When RhCd2 (space group P4/mmm) is calculated with HSE06, the electronic DOS in a window of about ±0.4 eV centered on the Fermi energy is 0.247 states/eV per atom, the Voigt–Reuss–Hill shear modulus is 44.30 GPa, the Hill Young's modulus E_H is 114.8 GPa, the maximum phonon frequency at Γ (simulation cell) is 223.5 cm^-1, the ν_VRH is 0.296 and the v_L (polycrystal) is 4.191 km s⁻¹.
When AgAuIn2 (space group P-3m1) (in the PdAuIn2 lattice) is calculated with rSCAN, the electronic DOS in a window of about ±0.2 eV centered on the Fermi energy is 0.383 states/eV per atom and the mean carrier speed at the Fermi energy is 11.13 10⁵ m/s.
When NaLiAg2HfS4 (space group P-42m) is calculated with GW (G0W0@r²SCAN), the calculated band-gap energy is 3.02 eV.
We ran r2SCAN on RbKAu2SeS (space group Amm2) ((001) plane strained biaxially by +0.5%) (remark: without LO-TO splitting) and found that its ω_max(Γ) is 320 cm^-1.
We ran r2SCAN on NaLiV2S4 (space group P-3m1) and found that its average volume per atom is 15.4 Å^3/atom.
When LaCu2Si (space group R-3m) is calculated with r2SCAN, the electronic DOS in a window of about ±0.2 eV centered on the Fermi energy is 0.570 states/eV per atom and the mean carrier speed at the Fermi energy is 4.859 10⁵ m/s.
We ran rVV10 on WMo2O8 (space group P-3m1) ((0001) plane strained biaxially by +3%) and found that its electronic DOS in a window of about ±0.4 eV centered on the Fermi energy is 0.338 states/eV per atom, its E_strain is 11.21 meV atom⁻¹ and its mean in-plane normal stress in the tension-positive convention is 3.861 GPa.
When potassium azide (space group R-3m) is calculated with LDA, the elastic stiffness c44 is -2.32 GPa.
When TiTaRuAl (space group Pmmm) is calculated with PET-MAD-S 1.6 (machine-learned potential) (remark: doubtful: it relaxed to a cell whose proportions differ from the given one's by over 8%), the enthalpy of formation is -0.41 eV per atom.
When In4Al2PSb5 (space group P3m1) is calculated with r²SCAN+rVV10, the enthalpy of formation is -0.21 eV per atom.
When CsKAg2ZrS4 (space group P2) is calculated with MACE-MPA-0 (machine-learned potential), the average volume per atom is 29.8 Å^3/atom.
We ran HSE06 on CsTlCu2Br3Cl (space group P1) (-1.2% biaxial strain in the (001) plane) and found that its calculated band-gap energy is 3.88 eV.
When Pb4GeSn3 (space group Cmm2) (+3.6% axial strain in the [001] direction) is calculated with PBEsol, the average volume per atom is 36.7 Å^3/atom.
When Ta2SiP3 (space group P-4m2) (in the Hf2SiP3 lattice) is calculated with PBEsol, the electronic DOS in a window of about ±0.2 eV centered on the Fermi energy is 0.307 states/eV per atom, the ħω_p (directional average) is 3.441 eV, the intraband plasma frequency ω_p (E ∥ ab) is 3.946 eV, the c-axis Drude plasma frequency is 2.092 eV, the direction-averaged ρλ is 21.98 10⁻¹⁶ Ω m² and the ab-plane ρ × λ is 17.17 10⁻¹⁶ Ω m².
When Nb4Rh (space group R-3m) is calculated with MACE-MPA-0 (machine-learned potential), the elastic stiffness c44 is 78.38 GPa, the ν_VRH is 0.372, the v_L (polycrystal) is 5.900 km s⁻¹, the v_t (polycrystal) is 2.664 km s⁻¹ and the Θ_D (elastic) is 346.3 K.
When La3LuO6 (space group P3m1) (at p = 20 GPa) is calculated with HSE06, the average volume per atom is 13.6 Å^3/atom.
We ran MACE-MPA-0 (machine-learned potential) on CsCdTlCl6 (space group P312) and found that its average volume per atom is 37.4 Å^3/atom.
When ScInSb2Se6 (space group R3m) is calculated with LDA, the lowest optical phonon frequency at Γ (imaginary shown as negative) is 17.69 cm^-1.
We ran r2SCAN on W5Pt (space group Cmmm) and found that its electronic DOS in a window of about ±0.2 eV centered on the Fermi energy is 0.846 states/eV per atom, its Voigt–Reuss–Hill shear modulus is 89.55 GPa, its Hill Young's modulus E_H is 245.2 GPa, its ν_VRH is 0.369, its v_L (polycrystal) is 4.704 km s⁻¹ and its v_t (polycrystal) is 2.144 km s⁻¹.
We ran LC-ωPBE on monoclinic lutetium oxide (space group C2/m) and found that its lowest optical phonon frequency at Γ (imaginary shown as negative) is 69.41 cm^-1.
We ran r2SCAN on Li2CaI4 (space group C2/m) and found that its low-frequency dielectric constant is 5.9.
When Cu2PtIn (space group I4/mmm) is calculated with PET-MAD-S 1.6 (machine-learned potential), the average volume per atom is 14.6 Å^3/atom.
We ran r2SCAN on K2H2Te (space group C2/c) and found that its lowest optical phonon frequency at Γ (imaginary shown as negative) is -30.50 cm^-1.
In experiments on SeO2 (P42/mbc), the volume is 14.58 Å³/atom (139 K, diffraction). We ran r²SCAN+D3(BJ) on selenium dioxide (space group P42/mbc) and found that its average volume per atom is 14.7 Å^3/atom.